Simulation summary

tarbuttite (Zn₂PO₅H) by HSE06 -> calculated least direct gap 5.50 eV
LaYTe3 in Cmcm by HSE06 -> calculated least direct gap 1.08 eV, calculated band gap with spin-orbit coupling 0.42 eV
Hg₂GeTe₄ in I4̄2m, No. 121 by HSE06 -> calculated least direct gap 1.15 eV, calculated band gap with spin-orbit coupling 0.83 eV [measured: Hg2GeTe4 (I-4): band gap = 0.4 eV (polycrystal, Goldsmid-Sharp estimate from the measured Seebeck maximum)]
MgSn₂O₅ (magnesium tin oxide) in Cmcm, No. 63 by HSE06 -> calculated least direct gap 3.84 eV, calculated band gap with spin-orbit coupling 3.67 eV, density 5.49 g/cm³, energy above competing phases 46 meV/atom
ordoñezite (ZnSb₂O₆) by HSE06 -> calculated least direct gap 2.84 eV [measured: band gap = 3.35 eV (powder, UV-vis diffuse reflectance)]
GaInAg₂Te₂Se₂ in C2, No. 5 by HSE06 -> calculated least direct gap 1.11 eV, calculated band gap with spin-orbit coupling 0.93 eV
CdAg₂SiTe₄ in I4̄, No. 82 by HSE06+D3 -> calculated least direct gap 1.64 eV, density 6.00 g/cm³, energy above competing phases 11 meV/atom
ZnSnNb2O8 in C2/c by r2SCAN -> calculated least direct gap 3.68 eV
Bi₅CuS₈ (bismuth copper sulfide) in C2, No. 5 by HSE06 -> calculated least direct gap 0.83 eV, calculated band gap with spin-orbit coupling 0.32 eV
zinc-blende GaAs in F4̄3m, No. 216 by HSE06 -> calculated least direct gap 1.19 eV, calculated band gap with spin-orbit coupling 1.07 eV [measured: band gap = 1.43 eV (sphalerite, at Γ), band gap = 1.43 eV (zincblende)]
Ga2Al4O9 in P-3c1 by HSE06 -> calculated least direct gap 6.68 eV
ZrVO₄ (zirconium vanadium oxide) in P2/c, No. 13 by r2SCAN+U+rVV10 -> calculated least direct gap 1.42 eV